{"compound": "Ag2NiSn", "space_group": "Fm-3m", "method": "DFT (PBE)", "lowest Γ-point phonon frequency excluding acoustic modes (imaginary reported as negative) [1/cm]": 91.51}
{"compound": "ScRh6C2S2", "space_group": "Pm", "method": "PET-OMAD-S (machine-learned potential)", "remark": "without LO-TO splitting", "highest-frequency Γ mode without LO–TO splitting [1/cm]": 703}
{"compound": "Rb2Bi2Co2O7", "space_group": "C2/m", "method": "PBE+U", "magnetic moment [μ_B/atom]": 0.0}
{"compound": "Zr2CrSi6", "space_group": "C222", "system": "-3.6% biaxial strain in the (100) plane", "method": "MACE-MPA-0 (machine-learned potential)", "atomic volume [Å³/atom]": 14}
{"compound": "Pt4SSe4Te3", "space_group": "P3m1", "system": "-1.5% biaxial strain in the (0001) plane", "method": "PBE+D3(BJ)", "remark": "doubtful: the average over energy may be far from the value at the Fermi level itself, and can even change the other way", "mean density of states in a window of roughly ±0.4 eV centred on E_F [states/eV per atom]": 0.343}
{"compound": "PtNi3Ge2Si2", "space_group": "Pm", "method": "DFT (PBEsol)", "atomic volume [Å³/atom]": 13}
{"compound": "WMo2", "space_group": "C2/m", "system": "-2% biaxial strain in the (001) plane", "method": "DFT (PBEsol)", "maximum distance from W to its first-shell neighbors [Å]": 2.734, "strain along the (001) plane normal [%]": 1.792}
{"compound": "PtCo2Ni", "space_group": "P3m1", "system": "-2.4% uniaxial strain along [1-100]", "method": "revTPSS", "magnetic moment [μ_B/atom]": 1.1}
{"compound": "GaAl2PAs2", "space_group": "P3m1", "system": "+0.75% uniaxial strain along [0001]", "method": "r2SCAN meta-GGA", "hole effective mass m_h* harmonically averaged over directions [m_e]": 0.222, "energy difference ΔE with respect to the unstrained lattice [meV per atom]": 0.559, "axial stress under uniaxial loading (tensile positive) [GPa]": 1.096}
{"compound": "PbAlS2F", "space_group": "P4/mmm", "method": "DFT-LDA", "remark": "doubtful: the gap is so narrow that the bands may be crossed or inverted", "calculated minimum direct band gap [eV]": 0.599}
{"compound": "Hf6AlSiC4", "space_group": "P-6m2", "method": "DFT (PBEsol)", "mean density of states in a window of roughly ±0.4 eV centred on E_F [states/eV per atom]": 0.250}
{"compound": "CaIrS2O", "space_group": "Cmcm", "method": "r2SCAN meta-GGA", "maximum distance from Ir to its first-shell neighbors [Å]": 2.347}
{"compound": "MgSnO2", "space_group": "P4mm", "method": "vdW-DF", "atomic volume [Å³/atom]": 20}
{"compound": "Ag2CuSn", "space_group": "P3m1", "method": "DFT-LDA", "remark": "without LO-TO splitting", "highest-frequency Γ mode without LO–TO splitting [1/cm]": 213}
{"compound": "NbW3S7Se", "space_group": "P3m1", "method": "PBE+D3(BJ)", "theoretical density [g/cm³]": 7.305, "average nearest-neighbor distance [Å]": 2.432, "a-axis lattice constant [Å]": 3.203, "unit cell dimension c [Å]": 24.25, "W-site bond length averaged over the 6 nearest neighbours [Å]": 2.434}
{"compound": "B20 MnSi", "expt.": "volume 11.82 Å³/atom (diffraction)", "method": "DFT (PBEsol)", "atomic volume [Å³/atom]": 11}